With DFT (r2SCAN), we obtain for MnTaGaC [P-3m1] a density of 10.26 g/cm³, a mean distance to the nearest neighbour of 2.232 Å, a lattice constant a of 3.027 Å, a lattice constant c of 12.96 Å and a mean distance from the Mn site to its 3 nearest neighbours of 2.011 Å.
With DFT (r2SCAN), we obtain for Cu2CaCl4 [P-42m] a density of 2.948 g/cm³, a mean distance to the nearest neighbour of 2.367 Å, a lattice constant a of 5.417 Å, a lattice constant c of 5.930 Å and a mean distance from the Ca site to its 4 nearest neighbours of 2.622 Å.
With DFT (r2SCAN), we obtain for CaCdPH [R$\bar{3}$m, No. 166] a density of 4.061 g/cm³, a mean distance to the nearest neighbour of 2.284 Å, a lattice constant a of 4.259 Å, a lattice constant c of 28.81 Å and a mean distance from the Cd site to its first shell of neighbours of 1.905 Å.
With DFT (r2SCAN), we obtain for InGaAlSb$_3$ [Cm, No. 8] a density of 5.136 g/cm³, a mean distance to the nearest neighbour of 2.689 Å, a lattice constant a of 14.74 Å, a lattice constant b of 4.446 Å, a lattice constant c of 6.292 Å and a β of the conventional cell of 115.2 °.
Experimentally, CdPd5As (P4/mmm) has a = 3.976, c = 6.987 Å (powder XRD). With DFT (r2SCAN), we obtain for CdPd$_5$As [P4/mmm, No. 123] a density of 10.58 g/cm³, a mean distance to the nearest neighbour of 2.589 Å, a lattice constant a of 4.008 Å, a lattice constant c of 7.031 Å and a mean distance from the Cd site to its 12 nearest neighbours of 2.849 Å.
With DFT (r2SCAN), we obtain for CaSr$_5$As$_4$ [P$\bar{3}$m1, No. 164] a density of 4.012 g/cm³, a mean distance to the nearest neighbour of 3.119 Å, a lattice constant a of 5.158 Å, a lattice constant c of 13.98 Å and a mean distance from the Sr site to its first shell of neighbours of 3.186 Å.
In the lab, TiS (P63/mmc) shows a density of 4.46 g/cm³ and a = 3.299, c = 6.38 Å (NiAs type, 298 K). Calculations on titanium monosulfide [P6$_3$/mmc, No. 194] with DFT (r2SCAN) yield a density of 4.476 g/cm³, a mean distance to the nearest neighbour of 2.476 Å, a lattice constant a of 3.267 Å, a lattice constant c of 6.416 Å and a mean distance from the Ti site to its 6 nearest neighbours of 2.476 Å.
Calculations on Cs$_2$ThPbS$_4$ [P2/m, No. 10] with DFT (r2SCAN) yield a density of 5.351 g/cm³, a mean distance to the nearest neighbour of 3.005 Å, a lattice constant a of 7.481 Å, a lattice constant b of 4.297 Å, a lattice constant c of 8.409 Å and a β of the conventional cell of 106.9 °.
With DFT (r2SCAN), we obtain for Fe4Ni5 [I4/mmm] a density of 8.533 g/cm³, a mean distance to the nearest neighbour of 2.464 Å, a lattice constant a of 7.622 Å, a lattice constant c of 3.462 Å and a mean distance from the Ni site to its 12 nearest neighbours of 2.495 Å.
Calculations on KNaCd2Bi2 [P4mm, No. 99] with DFT (r2SCAN) yield a density of 6.122 g/cm³, a mean distance to the nearest neighbour of 3.192 Å, a lattice constant a of 4.808 Å, a lattice constant c of 8.269 Å and a mean distance from the Cd site to its 4 nearest neighbours of 3.043 Å.
With DFT (PBEsol), we obtain for Ce3FeN [Pm-3m] (remark: not the ground state) a density of 7.756 g/cm³, a mean distance to the nearest neighbour of 2.554 Å, a lattice constant a of 4.717 Å and a mean distance from the Fe site to its 12 nearest neighbours of 3.335 Å.
Calculations on Al4As3Sb [P-4m2] with DFT (r2SCAN) yield a density of 3.862 g/cm³, a mean distance to the nearest neighbour of 2.496 Å, a lattice constant a of 4.105 Å, a lattice constant c of 11.60 Å and a mean distance from the Al site to its 4 nearest neighbours of 2.514 Å.